Computed values

r2SCAN predicts that La3Pd2Au3 (No. 63) has a real relative permittivity (n² − k²) at 633 nm of -3.3 and an imaginary part of the dielectric constant at a wavelength of 633 nm of 14.

r2SCAN predicts that NaAuSe2 (No. 14) has an average QTAIM atomic volume of Na of 10.1 Å³, an average QTAIM atomic volume of Au of 22.9 Å³ and an average QTAIM atomic volume of Se of 32.1 Å³.

r2SCAN gives Y2Pd5Pt (No. 55) an ε″ (interband, 0.5 eV) of 6.4, an ε″ (interband, 0.75 eV) of 3.0, an ε″ (interband, 1 eV) of 2.2, an ε″ (interband, 1.25 eV) of 12, an ε″ (interband, 1.5 eV) of 11 and an ε″ (interband, 2 eV) of 15.

r2SCAN gives HfNbMo (No. 107) an ε″ (interband, 0.5 eV) of 99, an ε″ (interband, 0.75 eV) of 56, an ε″ (interband, 1 eV) of 32, an ε″ (interband, 1.25 eV) of 20, an ε″ (interband, 1.5 eV) of 17 and an ε″ (interband, 2 eV) of 29.

r2SCAN gives NiRh2Al4 (No. 166) a formation energy from the elements of -0.87 eV/atom.

r2SCAN predicts that Sr4Pd5P5 (No. 63) has an unscreened plasma energy of the conduction electrons of 3.17 eV, a minimum unscreened plasma energy over polarizations of 2.24 eV, a first (lowest) plasmon energy of 14.28 eV, a solar energy absorption of an opaque layer of 55 %, a visible light transmission (VLT) through a 10 nm film of 49 % and a spectral extent of optical hyperbolicity of 0.00 eV.

r2SCAN+rVV10 gives Cs5Am2S4ICl8 (Immm) a largest spin magnetic moment in an atom-centered sphere of 5.56 μB.

r2SCAN predicts that Hf4PdCu (No. 65) has a volume per atom of 19.0 Å3/atom.

HSE06 gives Cs2RbMn2Cl7 (No. 139) a calculated smallest direct gap of 5.59 eV.

r2SCAN gives Ti3AlN (No. 63) an average QTAIM atomic volume of Ti of 11.7 Å³, an average QTAIM atomic volume of Al of 22.6 Å³ and an average QTAIM atomic volume of N of 11.5 Å³.

r2SCAN+rVV10 predicts that La10Bi3Te3 (No. 189) has an average QTAIM atomic volume of La of 29.2 Å³, an average QTAIM atomic volume of Bi of 40.3 Å³ and an average QTAIM atomic volume of Te of 38.2 Å³.

r2SCAN with spin–orbit coupling predicts that LaIr2O6 (No. 162) has a MAE/V of 9.35 MJ/m³ and an E_MCA of 3.6 meV per magnetic atom.

r2SCAN+rVV10 gives Ba4Bi5As2 (No. 10) an elastic tensor component C46 of 1.7 GPa.

r2SCAN gives NaVTeO6 (No. 163) an in-plane (ab) hole effective mass of 4.9 m₀ and a c-axis hole mass m_h,c of 6.0 m₀.

r2SCAN gives Mn6CoPt (P4/mmm) a B_0 of 123 GPa.

HSE06 gives CoGa2Br6Cl2 (No. 12) a highest Co on-site moment magnitude within atom-centered spheres of 2.68 μB.

r2SCAN predicts that Y2IrPdGa4 (No. 38) has a volume per atom of 18.2 Å3/atom.

r2SCAN predicts that CuP3O9 (Cc) has a volume per atom of 11.8 Å3/atom.

r2SCAN gives EuGa2As2O7 (No. 155) a formation energy from the elements of -1.98 eV/atom.

r2SCAN+rVV10 predicts that CsTlAg2Br6 (No. 146) has a Tl–Br nearest-neighbor distance of 2.79 Å, an Ag–Br nearest-neighbor distance of 2.82 Å and a Cs–Br nearest-neighbor distance of 3.44 Å.

r2SCAN gives SnO(SeO3) (No. 46) a volume per atom of 14.5 Å3/atom.

r2SCAN gives ZnMn4S8 (No. 216) an average net Bader charge per Zn atom of 0.96 e, an average net Bader charge per Mn atom of 1.35 e and an average net Bader charge per S atom of -0.80 e.

r2SCAN+U gives TlNiCo3O8 (C2/m) a Tl 6s orbital occupancy per atom of 0.9, an occupied Tl 6s band centre relative to the VBM of -5.23 eV, a Tl 6p orbital occupancy per atom of 0.6, an occupied Tl 6p band centre relative to the VBM of -4.24 eV, a Ni 3d orbital occupancy per atom of 8.1 and an occupied Ni 3d band centre relative to the VBM of -3.68 eV.

r2SCAN gives ThMgSn (No. 139) a Th 6d orbital occupancy per atom of 3.1, a normalized first moment of the occupied Th 6d projected density of states about E_F of -1.88 eV, a Th 5f orbital occupancy per atom of 0.4, a normalized first moment of the occupied Th 5f projected density of states about E_F of -1.31 eV, a Sn 5s orbital occupancy per atom of 1.4 and a normalized first moment of the occupied Sn 5s projected density of states about E_F of -7.65 eV.

r2SCAN+rVV10 shifted to the HSE06 gap gives KSrCdBr5 (No. 15) a refractive index at 589 nm normal to the bc plane of 1.74, a refractive index n_b at 589 nm of 1.75 and a c-axis refractive index at 589 nm of 1.76.

r2SCAN predicts that Cu4Te2SeS (No. 121) has a product of resistivity and electron mean free path along the least favourable axis of 19.3 ×10⁻¹⁶ Ω m².

r2SCAN predicts that NbNiRuPt (No. 47) has a Nb 4d orbital occupancy per atom of 4.1, a normalized first moment of the occupied Nb 4d projected density of states about E_F of -3.50 eV, a Ni 3d orbital occupancy per atom of 8.7, a normalized first moment of the occupied Ni 3d projected density of states about E_F of -2.15 eV, a Ru 4d orbital occupancy per atom of 7.4 and a normalized first moment of the occupied Ru 4d projected density of states about E_F of -2.75 eV.

HSE06 predicts that YTaON2 (No. 62) has a calculated band gap E_g of 2.10 eV. Experimentally, YTaON2 (alloy, Pnma) has a band gap of 2.1 eV (diffuse reflectance).

r2SCAN shifted to the HSE06 gap gives TlNd(SeO4)2 (No. 12) a refractive index n_b at 589 nm of 1.72, a refractive index (589 nm, nearly ⊥ bc plane) of 1.72 and a refractive index at 589 nm at 7° to the c axis of 1.77.

r2SCAN+rVV10 predicts that Cu3P4S3I3 (No. 62) has an electron effective mass m_n* (density of states) of 3.9 m₀, a N_c at 300 K of 1.9e+20 cm⁻³, a gap to the next-higher conduction band of 0.00 eV, a m_h of 1.2 m₀, an effective hole mass for density of states calculations of 1.1 m₀ and a N_V (300 K) of 3e+19 cm⁻³.

r2SCAN gives In2HfTeO8 (No. 65) a Te–O nearest-neighbor distance of 1.92 Å, a Hf–O nearest-neighbor distance of 2.01 Å and an In–O nearest-neighbor distance of 2.10 Å.

r2SCAN predicts that Sr3HgIn (No. 63) has an average net Bader charge per Sr atom of 1.15 e, an average net Bader charge per Hg atom of -1.58 e and an average net Bader charge per In atom of -1.87 e.